DFT results

Calculations on Co$_{2}$Ni$_{2}$PbGe (space group P3m1) (at 5 GPa) with PBEsol yield an a-axis length of 4.001 Å, a cell parameter along the c axis of 5.436 Å, a volumetric mass density of 11.35 g/cm3, a mean nearest-neighbour (NN) spacing of 2.367 Å, a shortest Ge–neighbor distance in the first coordination shell of 2.258 Å and a distance from Ge to its farthest first-shell neighbor of 2.431 Å.
With PBEsol, we obtain for MgBi$_{2}$TiO$_{6}$ (space group R-3) (+0.5% biaxial strain in the (0001) plane) an a-axis length of 5.662 Å, a cell parameter along the c axis of 13.29 Å, a volumetric mass density of 7.917 g/cm3, a mean nearest-neighbour (NN) spacing of 2.060 Å, a shortest Bi–neighbor distance in the first coordination shell of 2.380 Å and a distance from Bi to its farthest first-shell neighbor of 2.425 Å.
Calculations on SiC$_{3}$ (space group P-4m2) (+3% biaxial strain in the (001) plane) with PBEsol yield an a-axis length of 2.866 Å, a cell parameter along the c axis of 4.044 Å, a volumetric mass density of 3.205 g/cm3, a mean nearest-neighbour (NN) spacing of 1.716 Å, a shortest C–neighbor distance in the first coordination shell of 1.673 Å and a distance from C to its farthest first-shell neighbor of 1.843 Å.
Calculations on Zr3WRu2Si3 (space group Amm2) (+0.5% biaxial strain in the (100) plane) with PBEsol yield an a-axis length of 3.479 Å, a cell parameter along the b axis of 11.84 Å, a cell parameter along the c axis of 6.946 Å, a volumetric mass density of 8.637 g/cm3, a mean nearest-neighbour (NN) spacing of 2.569 Å and a shortest Ru–neighbor distance in the first coordination shell of 2.419 Å.
With PBE, we obtain for wurtzite boron phosphide an a-axis length of 3.198 Å, a cell parameter along the c axis of 5.303 Å, a volumetric mass density of 2.954 g/cm3, a mean nearest-neighbour (NN) spacing of 1.963 Å, a shortest P–neighbor distance in the first coordination shell of 1.963 Å and a distance from P to its farthest first-shell neighbor of 1.985 Å. When BP (cubic, F-43m) is measured, the density is 2.97 g/cm³.
Calculations on Mn6ZnGaN2 (space group Fm-3m) with LDA yield an a-axis length of 7.385 Å, a volumetric mass density of 8.128 g/cm3 and a mean nearest-neighbour (NN) spacing of 1.999 Å.
With PBEsol, we obtain for ordered Hf$_{0.4}$Zr$_{0.6}$O$_{2}$ (space group C2/m) an a-axis length of 11.29 Å, a cell parameter along the b axis of 5.048 Å, a cell parameter along the c axis of 7.982 Å, a volumetric mass density of 8.164 g/cm3, a mean nearest-neighbour (NN) spacing of 2.178 Å and a lattice parameter β (conventional cell) of 135.0 degrees.
Calculations on MoMn (space group Cmmm) with PBEsol yield an a-axis length of 3.070 Å, a cell parameter along the b axis of 4.232 Å, a cell parameter along the c axis of 4.068 Å, a volumetric mass density of 9.481 g/cm3, a mean nearest-neighbour (NN) spacing of 2.548 Å and a d$_{min}$(Mo–any atom) of 2.548 Å.
With PBE, we obtain for Si2GeO6 (space group C2) (+0.8% biaxial strain in the (010) plane) an a-axis length of 8.876 Å, a cell parameter along the b axis of 4.987 Å, a cell parameter along the c axis of 5.617 Å, a volumetric mass density of 3.003 g/cm3, a mean nearest-neighbour (NN) spacing of 1.645 Å and a shortest O–neighbor distance in the first coordination shell of 1.628 Å.
Calculations on Ti$_{3}$Co$_{3}$Ge$_{2}$Si (space group P-6) with PBEsol yield an a-axis length of 6.033 Å, a cell parameter along the c axis of 3.726 Å, a volumetric mass density of 6.982 g/cm3 and a mean nearest-neighbour (NN) spacing of 2.397 Å.
Calculations on GaBSb$_{2}$ (space group P-4m2) (at 4 GPa) with PBE yield an a-axis length of 3.946 Å, a cell parameter along the c axis of 5.776 Å, a volumetric mass density of 5.982 g/cm3 and a mean nearest-neighbour (NN) spacing of 2.391 Å.
Calculations on ordered Al$_{0.5}$In$_{0.5}$Sb (space group P-4m2) (+1.5% uniaxial strain along [001]) with LDA yield an a-axis length of 4.428 Å, a cell parameter along the c axis of 6.374 Å, a volumetric mass density of 5.119 g/cm3, a mean nearest-neighbour (NN) spacing of 2.701 Å, a shortest Al–neighbor distance in the first coordination shell of 2.673 Å and a distance from Al to its farthest first-shell neighbor of 2.673 Å.
With PBE, we obtain for YIn$_{2}$Al$_{2}$N$_{5}$ (space group Cm) (+2% uniaxial strain along [010]) an a-axis length of 11.40 Å, a cell parameter along the b axis of 3.466 Å, a cell parameter along the c axis of 8.393 Å, a volumetric mass density of 5.201 g/cm3, a mean nearest-neighbour (NN) spacing of 2.001 Å and a shortest Al–neighbor distance in the first coordination shell of 1.897 Å.
Calculations on Fe2CoNi5 (space group Pmmm) (-1.6% biaxial strain in the (100) plane) with PBEsol yield an a-axis length of 3.533 Å, a cell parameter along the b axis of 3.467 Å, a cell parameter along the c axis of 6.822 Å, a volumetric mass density of 9.222 g/cm3, a mean nearest-neighbour (NN) spacing of 2.428 Å and a shortest Fe–neighbor distance in the first coordination shell of 2.421 Å.
With PBEsol, we obtain for HfTiGe2 (space group Amm2) an a-axis length of 7.463 Å, a cell parameter along the b axis of 3.798 Å, a cell parameter along the c axis of 4.772 Å, a volumetric mass density of 9.125 g/cm3, a mean nearest-neighbour (NN) spacing of 2.635 Å and a shortest Ti–neighbor distance in the first coordination shell of 2.604 Å.
With rVV10, we obtain for ordered MoS$_{1.5}$Se$_{0.5}$ (space group P3m1) an a-axis length of 3.249 Å, a cell parameter along the c axis of 12.59 Å, a volumetric mass density of 5.294 g/cm3 and a mean nearest-neighbour (NN) spacing of 2.459 Å.
Calculations on SnGe$_{2}$STe$_{2}$ (space group Cm) with PBE yield an a-axis length of 7.671 Å, a cell parameter along the b axis of 4.205 Å, a cell parameter along the c axis of 10.30 Å, a volumetric mass density of 5.516 g/cm3, a mean nearest-neighbour (NN) spacing of 2.720 Å and a lattice parameter β (conventional cell) of 92.55 degrees.
With r²SCAN, we obtain for ordered InP$_{0.6}$As$_{0.4}$ (space group Cm) (+2.4% uniaxial strain along [010]) an a-axis length of 14.01 Å, a cell parameter along the b axis of 4.336 Å, a cell parameter along the c axis of 10.32 Å, a volumetric mass density of 5.009 g/cm3, a mean nearest-neighbour (NN) spacing of 2.577 Å and a shortest As–neighbor distance in the first coordination shell of 2.636 Å.
With PBE, we obtain for Li$_{2}$GeTeO$_{6}$ (space group R3) an a-axis length of 5.061 Å, a cell parameter along the c axis of 13.24 Å, a volumetric mass density of 5.259 g/cm3, a mean nearest-neighbour (NN) spacing of 1.928 Å, a shortest Li–neighbor distance in the first coordination shell of 1.974 Å and a distance from Li to its farthest first-shell neighbor of 2.206 Å. When it is measured, a = 5.008, c = 14.342 Å (diffraction).
With PBE+U, we obtain for Mn$_{2}$FeTaO$_{6}$ (space group R3) an a-axis length of 5.319 Å and a cell parameter along the c axis of 14.09 Å.
With PBE, we obtain for Ti$_{2}$PtPdSi$_{4}$ (space group Pm) (-3.6% biaxial strain in the (100) plane) an a-axis length of 5.916 Å, a cell parameter along the b axis of 3.612 Å, a cell parameter along the c axis of 5.859 Å, a volumetric mass density of 6.760 g/cm3, a mean nearest-neighbour (NN) spacing of 2.475 Å and a shortest Ti–neighbor distance in the first coordination shell of 2.512 Å.
Calculations on KCaCO$_{3}$F (space group P-6m2) (-3.6% biaxial strain in the (0001) plane) with PBEsol yield an a-axis length of 4.894 Å, a cell parameter along the c axis of 4.528 Å, a volumetric mass density of 2.796 g/cm3, a mean nearest-neighbour (NN) spacing of 1.774 Å, a shortest O–neighbor distance in the first coordination shell of 1.288 Å and a distance from O to its farthest first-shell neighbor of 1.288 Å. Experiment gives unstrained KCaCO3F (P-6m2) a = 5.097, c = 4.455 Å (293 K, diffraction).
With PBEsol, we obtain for HfNbN2 (space group P-6m2) (at 10 GPa) an a-axis length of 2.990 Å, a cell parameter along the c axis of 5.440 Å, a volumetric mass density of 11.81 g/cm3, a mean nearest-neighbour (NN) spacing of 2.187 Å, a shortest Hf–neighbor distance in the first coordination shell of 2.219 Å and a distance from Hf to its farthest first-shell neighbor of 2.219 Å.
With PBE, we obtain for BaCaZr2O6 (space group P4/mmm) an a-axis length of 4.180 Å, a cell parameter along the c axis of 8.357 Å, a volumetric mass density of 5.183 g/cm3 and a mean nearest-neighbour (NN) spacing of 2.247 Å.
Calculations on Sc$_{6}$CoTe$_{2}$ (space group P-62m) with PBEsol yield an a-axis length of 7.652 Å, a cell parameter along the c axis of 3.696 Å, a volumetric mass density of 5.173 g/cm3, a mean nearest-neighbour (NN) spacing of 2.806 Å, a shortest Co–neighbor distance in the first coordination shell of 2.580 Å and a distance from Co to its farthest first-shell neighbor of 2.580 Å. Experiment gives Sc6CoTe2 (P-62m) a = 7.718 Å (polycrystal, 295 K, powder X-ray diffraction).
With PBE, we obtain for TaNb$_{2}$CN$_{2}$ (space group Imm2) (+2% biaxial strain in the (010) plane) an a-axis length of 3.192 Å, a cell parameter along the b axis of 4.368 Å, a cell parameter along the c axis of 9.810 Å, a volumetric mass density of 9.878 g/cm3, a mean nearest-neighbour (NN) spacing of 2.180 Å and a shortest N–neighbor distance in the first coordination shell of 2.192 Å.
With PBEsol, we obtain for TaMnFe (space group Amm2) (-3% uniaxial strain along [100]) an a-axis length of 7.594 Å, a cell parameter along the b axis of 4.754 Å, a cell parameter along the c axis of 8.192 Å, a volumetric mass density of 13.10 g/cm3, a mean nearest-neighbour (NN) spacing of 2.442 Å and a shortest Mn–neighbor distance in the first coordination shell of 2.278 Å.
Calculations on Na$_{3}$LiZn$_{2}$S$_{4}$ (space group Imm2) (at 5 GPa) with PBEsol yield an a-axis length of 3.774 Å, a cell parameter along the b axis of 8.203 Å, a cell parameter along the c axis of 11.20 Å, a volumetric mass density of 3.209 g/cm3 and a mean nearest-neighbour (NN) spacing of 2.397 Å.
With PBEsol, we obtain for yttrium borate (YBO$_{3}$) (space group Pnma) (at 3 GPa) an a-axis length of 5.426 Å, a cell parameter along the b axis of 4.928 Å, a cell parameter along the c axis of 7.695 Å, a volumetric mass density of 4.767 g/cm3, a mean nearest-neighbour (NN) spacing of 1.542 Å and an average distance from the Y site to its 9 nearest neighbors of 2.432 Å.
With LDA, we obtain for Sn3PbSe2Te2 (space group I4/mmm) (+3% biaxial strain in the (001) plane) an a-axis length of 6.280 Å, a volumetric mass density of 6.758 g/cm3, a distance from Se to its farthest first-shell neighbor of 3.140 Å and a strain perpendicular to the (001) plane of -0.269 %.
With PBEsol, we obtain for C14 Laves phase TiFe2 (space group P63/mmc) (+2% uniaxial strain along [11-20]) an a-axis length of 4.633 Å, a cell parameter along the c axis of 7.586 Å, a volumetric mass density of 7.416 g/cm3, a mean nearest-neighbour (NN) spacing of 2.416 Å, a shortest Fe–neighbor distance in the first coordination shell of 2.255 Å and a distance from Fe to its farthest first-shell neighbor of 2.424 Å. In the lab, unstrained TiFe2 (C14, P63/mmc) shows a = 4.77, c = 7.75 Å.
Calculations on ordered NiGe$_{0.5}$Si$_{0.5}$ (space group Pmc2$_{1}$) (-0.5% biaxial strain in the (100) plane) with PBE yield an a-axis length of 3.469 Å, a cell parameter along the b axis of 5.706 Å, a cell parameter along the c axis of 5.229 Å, a volumetric mass density of 6.999 g/cm3, a mean nearest-neighbour (NN) spacing of 2.316 Å and a shortest Si–neighbor distance in the first coordination shell of 2.288 Å.